SrYCd4 (No. 119)
functional: HSE06
volume: 29.0 Å³ per atom

WPtCu (P-6m2)
functional: r²SCAN
resistivity times mean free path, ρλ (in the basal plane): 15.63 10⁻¹⁶ Ω m²
resistivity times mean free path, ρλ (along c): 7.281 10⁻¹⁶ Ω m²

AgAlS2 (No. 15)
functional: r²SCAN
volume: 21.0 Å³ per atom
observed: AgAlS2 (P3m1): volume = 18.14 Å³/atom (diffraction)

NiAuSn4 (No. 123)
functional: PBEsol
resistivity times mean free path, ρλ (in the basal plane): 10.61 10⁻¹⁶ Ω m²
resistivity times mean free path, ρλ (along c): 10.61 10⁻¹⁶ Ω m²
Poisson's ratio (Hill average): 0.428

Ba4N2HCl (R-3m)
functional: HSE06
mean electron effective mass: 0.75 electron masses

Rb4HCl2Br (No. 10), at the lattice parameters of Cs4HCl2Br
functional: r²SCAN
mean distance to the nearest neighbour: 3.474 Å
mean distance from the Rb site to its 6 nearest neighbours: 3.501 Å

Ti3W2Al (No. 123)
functional: r²SCAN
volume: 16.1 Å³ per atom

La3CAs (No. 221)
functional: PBEsol
volume: 25.5 Å³ per atom

ordered Ge2.5Si1.5C (No. 160)
functional: PET-MAD-S 1.6 (machine-learned potential)
bulk modulus: 99 GPa

ordered Ta0.5Nb0.5Ru3 (No. 123)
functional: PBEsol
lowest optical phonon at the zone centre (negative if imaginary): 111.9 cm⁻¹
resistivity from phonons at 300 K (in the basal plane): 12.92 μΩ cm
resistivity from phonons at 300 K (along c): 13.04 μΩ cm
electron-phonon coupling constant λ: 0.729
electrons' mean free path at 300 K: 5.005 nm

ordered Hf0.5Zr0.5O2 (No. 65), under biaxial strain of +1% in the (100) plane
functional: PET-MAD-S 1.6 (machine-learned potential)
mean lattice thermal conductivity at 300 K: 16.22 W/(m K)
mean lattice thermal conductivity at 300 K with a single isotope of each element: 16.35 W/(m K)

D022 NbPd3 (I4/mmm)
functional: PBEsol
calculated band gap: 0.00 eV

Y3TaS7 (No. 63)
functional: PBEsol
elastic Debye temperature: 318.4 K

AuZnGe (No. 216)
functional: PBEsol
volume: 18.5 Å³ per atom

ScGaAlN3 (P3m1), +0.5% uniaxial strain along [1-100]
functional: M06-SX
calculated smallest direct gap: 3.628 eV

Ba3As2 (No. 164)
functional: r²SCAN
volume: 38.2 Å³ per atom

ScZrIr2 (No. 225)
functional: SevenNet-l3i5 (machine-learned potential)
volume: 17.6 Å³ per atom

Hf2N2S (No. 164), [0001] axis strained uniaxially by +2.25%
functional: HSE06
calculated band gap: 1.45 eV

Mg4GaSn (No. 123)
functional: PBEsol
resistivity at 300 K: 15.1 μΩ cm

CaAlGa2 (No. 63)
functional: r2SCAN+rVV10
density of states within about 0.2 eV of the Fermi level: 0.339 states/eV per atom

ordered Si0.5Ge2.5P4 (No. 9)
functional: r²SCAN
mean electron effective mass: 0.66 electron masses

Sc2InN3 (No. 71), under biaxial strain of -1.6% in the (010) plane
functional: PET-MAD-S 1.6 (machine-learned potential)
mean lattice thermal conductivity at 300 K: 18.44 W/(m K)
mean lattice thermal conductivity at 300 K with a single isotope of each element: 18.46 W/(m K)

ordered Rb0.5K0.5Se3At (No. 146)
functional: AK13
calculated band gap: 1.63 eV

RuRhPtAl3 (No. 38), under biaxial strain of -1.5% in the (001) plane
functional: PBEsol
volume: 13.2 Å³ per atom